Formula & Space group & Case & experiment & Functional & Result \\
\hline
KCu4Se3 & P4/mmm & - & resistivity = 180 μΩ cm (single crystal, 300 K, dc four-probe) & r2SCAN & resistivity at 300 K (a) 60 μΩ cm; resistivity at 300 K (c) 270 μΩ cm \\
rhombohedral AgFe(CO₃)₂ & R3̄ & 300 K & - & r2SCAN+U & median free path (heat carriers) 15 nm; median speed (heat carriers) 2.5 km/s; median lifetime (heat carriers) 6.3 ps \\
monoclinic Ba₅SnTe₆ & C2/m & - & - & r2SCAN+rVV10 & mean on site force constant (Ba) 61 N/m; mean on site force constant (Sn) 25 N/m; mean on site force constant (Te) 54 N/m \\
hexagonal Dy₃Ni₁₃B₂ & P6/mmm & - & - & r2SCAN & rms displacement at 298 K (Dy, c) 0.079 Å; rms displacement at 298 K (Dy, perpendicular to c) 0.075 Å; rms displacement at 298 K (Ni, c) 0.068 Å; rms displacement at 298 K (Ni, perpendicular to c) 0.076 Å; rms displacement at 298 K (B, c) 0.069 Å; rms displacement at 298 K (B, perpendicular to c) 0.078 Å \\